Computed values

formula & symmetry & system & functional & remark & calculated band gap Eg [eV] & measured \\
\hline
SRO (SrRuO3) & I4/mcm & +1% equibiaxial strain in (001) & PBE & - & 0.00 & unstrained SrRuO3 (phase not stated): band gap 0 eV (metallic, no gap) \\
monoclinic yttrium niobate & - & +2.25% strain applied along the [001] axis & PBEsol & - & 3.62 & unstrained YNbO4 (C2/c): optical gap 4.1 eV (absorbance spectrum) \\
beta′-AgZn & Pm-3m & - & LDA & - & 0.00 & AgZn (phase not stated): band gap 0 eV (metallic, no gap) \\
Ru3PtNi8 intermetallic & C2/m & lattice fixed to that of Fe3PtNi8 & PBE & - & 0.00 & - \\
Ga2TeSe & P-6m2 & under 3 GPa pressure & GW (G0W0@PBE) & doubtful: the step to a band edge, which was taken from another method's bands, may not hold here & 0.64 & GaTe0.5Se0.5 (alloy, monoclinic, C2/m): band gap 1.8 eV (nanostructure, photoluminescence) \\
CdHgPBr & Pmm2 & - & PBEsol & - & 0.91 & - \\
2H-copper indium oxide & P63/mmc & - & LDA & - & 0.44 & - \\
MnCoFe2 intermetallic & C2/m & - & LDA & - & 0.00 & - \\